Calculations on CaCN2 in R-3m, rhombohedral with r2SCAN+rVV10 yield a cell volume per atom of 14.3 Å3/atom. Experimentally, it has a volume of 14.54 Å³/atom (diffraction).

With DFT-r2SCAN, we obtain for Mn3GaC in Pm-3m, cubic (elements: metals) a lowest formation energy of an AB + BA antisite defect pair of 1.81 eV.

Calculations on the (0001) facet of ScInSe2 in P63/mmc, hexagonal with DFT-r2SCAN yield a surface energy per unit area of 0.09 J/m².

With r2SCAN+rVV10, we obtain for the (01-12) facet of Li2PbTeO6 in R-3, rhombohedral an ionisation energy I at the semilocal level of 7.19 eV and an EA (semi-local DFT) of 5.60 eV.

With DFT-r2SCAN, we obtain for Cu2CdSiSe4 in I-42m, tetragonal an ε_elec from r2SCAN of 8.51.

Calculations on Sr2CuTeF3 in P4/nmm, tetragonal with DFT-HSE06 yield a calculated band gap of 2.76 eV.

Calculations on Gd8Ti7O24 in P-1 with DFT-r2SCAN yield a crystal density of 7.05 g cm⁻³, an E_hull (compound itself excluded from the hull) of 23 meV/atom and an E_coh of 6.95 eV per atom.

Calculations on the (10-11) facet of W2C in P-31m, trigonal with DFT-r2SCAN yield a workfunction of 4.01 eV. In experiments on W2C (phase not stated), the work function is 4.58 eV (Richardson constant 190 A/cm2K2).

Calculations on Ti3Al in I4/mmm, tetragonal with DFT-r2SCAN yield a cell volume per atom of 16.8 Å3/atom. Experimentally, Ti3Al (P63/mmc) has a volume of 16.72 Å³/atom (300 K, diffraction).

Calculations on FeNi2Te in Cmcm, orthorhombic with DFT-r2SCAN yield a cell volume per atom of 15.2 Å3/atom.

With TDDFT on the F centre (PBE0, in an embedded cluster), we obtain for LiMgOF in P4/mmm, tetragonal a mean F-center absorption energy (TDDFT) of 5.21 eV, a photon energy hν of the lowest F-centre band component (TDDFT) of 5.18 eV and a F-band splitting from TDDFT of 0.08 eV.

With r2SCAN+D4, we obtain for CuAlO(OH)2 in P21, monoclinic a G of 56 GPa and a Young modulus of 146 GPa.

Calculations on Ti3Si2N6 in R-3m, rhombohedral with DFT-r2SCAN yield a ΔHf of -1.56 eV per atom.

Calculations on a substitutional N impurity at the O site (NO) in Cu7ScAl6O14 in R-3, rhombohedral with the study of a defect (r2SCAN, along one configuration coordinate) yield a full width at half height of the defect luminescence band at 300 K of 0.43 eV and a total Huang-Rhys (HR) factor of the defect centre of 5.3.

With DFT-r2SCAN, we obtain for NiBe in Pm-3m a crystal density of 6.48 g cm⁻³, an E_coh of 4.69 eV per atom and a DOS at the Fermi level of 0.535 per eV per atom. In experiments on it, the density is 6.25 g/cm³ (B2).

With DFT-PBEsol, we obtain for Mo2N3 in Cmcm, orthorhombic a magnetic moment of 0.00 Bohr magnetons per atom.